{"formula": "V₅P₃", "sg": "P6₃/mcm", "case": "neutral vanadium vacancy (Vac_{V}) (8-fold site), P-rich limit, 32-atom supercell", "xc": "DFT-HSE06", "remark": "doubtful: it includes the strain energy of another functional's geometry", "defect formation enthalpy ΔHf [eV]": 0.05}
{"formula": "V6BC3", "sg": "C2/m", "xc": "DFT-r2SCAN", "density of states within about 0.4 eV of the Fermi energy [states/eV per atom]": 0.457, "mixing energy relative to V₃C₂ and V₃B₂ in the Cmcm structure [meV/atom]": 47.74}
{"formula": "Nb₃TaHf₂N₆", "sg": "P3m1", "case": "neutral N vacancy (VN) (site 3 of 6), 48-atom supercell", "xc": "DFT-r2SCAN", "density of states within about 0.4 eV of the Fermi energy [states/eV per atom]": 0.272}
{"formula": "Li₂TeS₃", "sg": "P2₁/c", "case": "(001) surface, 7.7 Å thick", "xc": "DFT-HSE06", "computed direct band gap [eV]": 2.039, "measured": "bulk Li2TeS3 (P21/c): optical gap 1.95 eV (at an unstated temperature, from the optical absorption spectrum)"}